A (110) thin film of N1 S1 Zr4 (about 8 Å thick ({100} on the underlying tetragonal axes), with Te for the outermost S) was studied in HISS+SOC, where its theoretical band gap equals 0.00 eV. As measured, bulk TiO2 (brookite, Pbca) has a band gap of 3.0 eV. Within HSE06, a (010) slab of brookite titanium(IV) oxide in Pbca, orthorhombic (4.6 Å film) is found to have a theoretical band gap of 5.01 eV. The (110) surface of CoNiAs in F-43m (5.7 Å film) was studied in HSE03, where its theoretical band gap equals 0.00 eV. Ca6 S5 Se1 in C2/m, monoclinic was studied in HSE06, where its theoretical band gap equals 3.33 eV. When Bi1 O3 Rh1 (Pnma) is measured, the band gap is 1.3 eV (powder, diffuse reflectance). Bi1 O3 Rh1 in Pnma, orthorhombic was studied in HSE06, where its theoretical band gap equals 1.71 eV. The (101) surface of Ba4AsP in P4/mmm (17.6 Å film) was studied in r²SCAN, where its theoretical band gap equals 0.00 eV. Within HSEsol, Ge1 O8 Sc1 Si1 Ta1 in I-4m2, tetragonal is found to have a theoretical band gap of 5.43 eV. Within r2SCAN+D3(BJ), As1 N2 S2 Y6 in C2/m, monoclinic is found to have a theoretical band gap of 0.00 eV. Within SCAN0, Mg4ZnSTeSe3 in P1 is found to have a theoretical band gap of 4.21 eV. Within HSE06, a (11-20) film of KNaGe2As2 (about 8 Å thick, with In for the outermost Na) is found to have a theoretical band gap of 0.99 eV. Cu8Al in I4/mmm was studied in r²SCAN, where its theoretical band gap equals 0.00 eV. Ag2 Hg1 S2 Sn1 Te2 in Fmm2, orthorhombic was studied in HSE06, where its theoretical band gap equals 0.30 eV.